Task: estimate the r²SCAN result for MoCu₃Zn₂ (space group #123) (remark: doubtful).
Answer: ρ(300 K) 11.1 μΩ·cm

Task: estimate the HSE06 result for K₃MgCuBiO₆ (space group #5).
Answer: average of the 6 shortest interatomic distances from the Cu site 2.197 Å

Q: What does r²SCAN give for TaW2ReP4 (space group C2)?
A: The electronic DOS in a window of about ±0.2 eV centered on the Fermi energy is 0.393 states/eV per atom.

Task: estimate the LDA result for L12 MnNi₃ (space group #221).
Answer: average volume per atom 10.3 Å^3/atom
As measured, it has a volume of 11.60 Å³/atom (diffraction).